Zr₅TaGe₄ in P4/m, No. 83, -1% (001) biaxial strain | DFT-PBEsol | volume per atom: 18.2 Å³ per atom
TaWS₂Se₂ in Pm, No. 6 | r2SCAN+D3(BJ) | volume per atom: 20.0 Å³ per atom
Co4Al3Ge in Pmmm, -2% uniaxial strain along [001] | DFT-r2SCAN | net magnetic moment μ: 0.22 μB per atom
perovskite cadmium metastannate | DFT-PBEsol | theoretical lowest direct band-gap energy E_dir: 0.831 eV [lab value: band gap 3.0 eV (powder)]
Ca₆Tl₂O in Fm3̄m, No. 225 | DFT-PBEsol | electronic density of states near the Fermi level (within about 0.2 eV): 1.065 states/eV per atom | single-crystal elastic constant C11: 30.67 GPa | single-crystal elastic constant C12: 39.57 GPa | single-crystal elastic constant C44: 33.12 GPa
ordered Hg₀.₂₅Mg₀.₇₅S₀.₇₅Te₀.₂₅ in P3m1, No. 156 | MACE-MPA-0 (machine-learned potential) | single-crystal elastic constant C44: 13.04 GPa | Poisson's ratio (Voigt–Reuss–Hill average): 0.352 | polycrystalline P-wave velocity: 4.175 km/s | S-wave velocity of the polycrystalline material: 1.993 km/s | elastic-constant Debye temperature TD: 222.7 K
Ti₆RuRh in I4/mmm, No. 139, fixed Zr₆RuRh cell | DFT-r2SCAN | single-crystal elastic constant C33: 69.50 GPa | single-crystal elastic constant C44: 22.91 GPa | Poisson's ratio (Voigt–Reuss–Hill average): 0.232 | polycrystalline P-wave velocity: 4.054 km/s | S-wave velocity of the polycrystalline material: 2.396 km/s | elastic-constant Debye temperature TD: 290.3 K
AuCrS2 in P2/c | PET-OMat-S (machine-learned potential) (remark: not the ground state) | volume per atom: 18.9 Å³ per atom [lab value: AuCrS2 (R3m): volume 18.78 Å³/atom (diffraction)]